First-principles data

monoclinic YO2 (C2/m) was studied in PBEsol, where its θD^el equals 455.0 K.

cubic K2LiSb (F-43m) was studied in PBEsol, where its atomic volume equals 30 A^3/atom.

Within BEEF-vdW, orthorhombic SrAu2MgGe (Imm2) is found to have an enthalpy of formation of -0.5 eV atom⁻¹.

Within PBEsol, orthorhombic Cs2HgClBr3 (Immm) is found to have a static dielectric constant of 12.

orthorhombic Al4N3As (Pmm2) was studied in PET-OMAD-S (machine-learned potential), where its atomic volume equals 13 A^3/atom.

Within LDA, orthorhombic WSnSSe3 (Pmn2_1) is found to have a D(E) averaged from about 0.4 eV below to about 0.4 eV above EF of 0.401 states/eV per atom.

trigonal BaZnOSe (P3m1) was studied in r²SCAN+rVV10, where its atomic volume equals 23 A^3/atom.

Within HSE06, Ti4AlO2S (P-6m2) is found to have an atomic volume of 12 A^3/atom.

cubic K3TlF4 (Pm-3m) was studied in PET-MAD-S 1.6 (machine-learned potential), where its atomic volume equals 20 A^3/atom.

Within PBEsol+D3(BJ), tetragonal SrAgSi3 (I4mm) (+2.4% biaxial strain in the (110) plane) is found to have a theoretical energy band gap of 0.0 eV.

tetragonal CaZn2Al2 (P4/mmm) was studied in optPBE-vdW, where its enthalpy of formation equals -0.3 eV atom⁻¹.

cubic PdCuAl2 (Fm-3m) was studied in r2SCAN, where its atomic volume equals 14 A^3/atom.

RbGdIn2I6 (R3) was studied in HSE06, where its reciprocal of the direction-averaged inverse hole effective mass equals 0.826 mₑ, its GH equals 2.29 GPa, its isotropic Young's modulus in the Voigt–Reuss–Hill (VRH) scheme equals 6.35 GPa, its C11 equals 13.52 GPa, its C12 equals 10.53 GPa and its C13 equals 7.36 GPa.

tetragonal LaLi5F8 (I-4m2) was studied in r2SCAN, where its atomic volume equals 11 A^3/atom.

rhombohedral Mg4ZnSe5 (R3m) (+3% uniaxial strain along [1-100]) was studied in HISS, where its theoretical energy band gap equals 3.3 eV.

Within r2SCAN, orthorhombic ZrPtGeSi (Pmn2_1) (remark: doubtful: the result may have an error that comes from the set-up or the analysis) is found to have a mean Pt-site bond distance (CN = 7) of 2.659 angstrom.

cinnabar-type HgO was studied in r²SCAN+D3(BJ) (remark: doubtful: two programs disagree under rev-vdW-DF2), where its theoretical minimum direct band gap equals 1.544 eV.

Within Stillinger-Weber (force field), hexagonal ZnTe (P6_3mc) is found to have an atomic volume of 28 A^3/atom. Experiment gives ZnTe (F-43m) a volume of 28.22 Å³/atom (diffraction).

hexagonal InGaSSe (P6_3mc) was studied in LDA, where its enthalpy of formation equals -0.5 eV atom⁻¹.

Within PET-OMat-S (machine-learned potential), wurtzite ZnSe is found to have a lattice thermal conductivity (κxx + κyy + κzz)/3 at room temperature of 14.14 W/(m K), a lattice thermal conductivity perpendicular to the c axis at room temperature of 13.91 W/(m K), a lattice thermal conductivity κL along c at room temperature of 14.61 W/(m K) and a mean phonon thermal conductivity κph at room temperature, excluding phonon-isotope scattering of 14.85 W/(m K). In the lab, ZnSe (F-43m) shows a thermal conductivity of 18 W/(m K) (polycrystal, CVD) and a thermal conductivity of 0.19 W/(cm K) (298 K).

orthorhombic Ta3Nb5Au2 (Amm2) (at 2 GPa) was studied in N12, where its atomic volume equals 17 A^3/atom.

La2CoNiO6 (R-3) was studied in PBEsol (remark: doubtful), where its atomic volume equals 11 A^3/atom.

Within WC, rhombohedral CaMnF6 (R-3) (+1.5% biaxial strain in the (0001) plane) is found to have a theoretical energy band gap of 2.4 eV.

Within r2SCAN, rock-salt BaTe (Fm-3m) is found to have a lattice thermal conductivity (κxx + κyy + κzz)/3 at room temperature of 8.615 W/(m K) and a mean phonon thermal conductivity κph at room temperature, excluding phonon-isotope scattering of 8.923 W/(m K).

Within PBEsol, tetragonal Pt4Ta3Nb (I4/mmm) (on the lattice of Pt4NbV3) (remark: without LO-TO splitting) is found to have a highest-frequency Γ mode without LO–TO splitting of 284 cm⁻¹.

rhombohedral SrNiBr6 (R-3m) was studied in PET-MAD-S 1.6 (machine-learned potential), where its atomic volume equals 30 A^3/atom.

Within r2SCAN, monoclinic LiVSe3 (Cm) is found to have an electron band mass of 1.56 mₑ.

Within r2SCAN, tetragonal CsLiMnTe2 (I-4m2) (+0.8% biaxial strain in the (001) plane) (remark: not the ground state) is found to have a theoretical energy band gap of 1.4 eV.

tetragonal Li2CoSnS4 (I-42m) was studied in r²SCAN+rVV10, where its total magnetic moment per atom equals 0.4 μ_B/atom.

Within rMS-RPBEl, orthorhombic TaNbCN (Imm2) is found to have a theoretical energy band gap of 0.0 eV.

Within N12-SX, orthorhombic InGaAsSb (Pmn2_1) is found to have a theoretical energy band gap of 0.0 eV.

In3PSb2 (I-4m2) was studied in HSE06, where its enthalpy of formation equals -0.2 eV atom⁻¹.